Computed values

Calculations on Ba2IrO4 in I4/mmm with PBEsol yield a volume of 15.0 Å³ per atom.
Calculations on In3GaPSb3 in R3m with MACE-MPA-0 (machine-learned potential) yield a lowest optical phonon at the zone centre (negative if imaginary) of 29.53 cm⁻¹.
With CAM-B3LYP, we obtain for a N_P^{0} center (site 2 of 2) in In3N2P in No. 146 (24-atom cell) a calculated widest gap near the Fermi level of 2.611 eV and a calculated gap between filled and empty levels of 2.611 eV.
With r2SCAN, we obtain for AlCuBr4 in No. 112 a lattice constant a of 5.768 Å and a lattice constant c of 10.55 Å. When it is measured, a = 5.732, c = 10.605 Å (single crystal, single-crystal X-ray diffraction).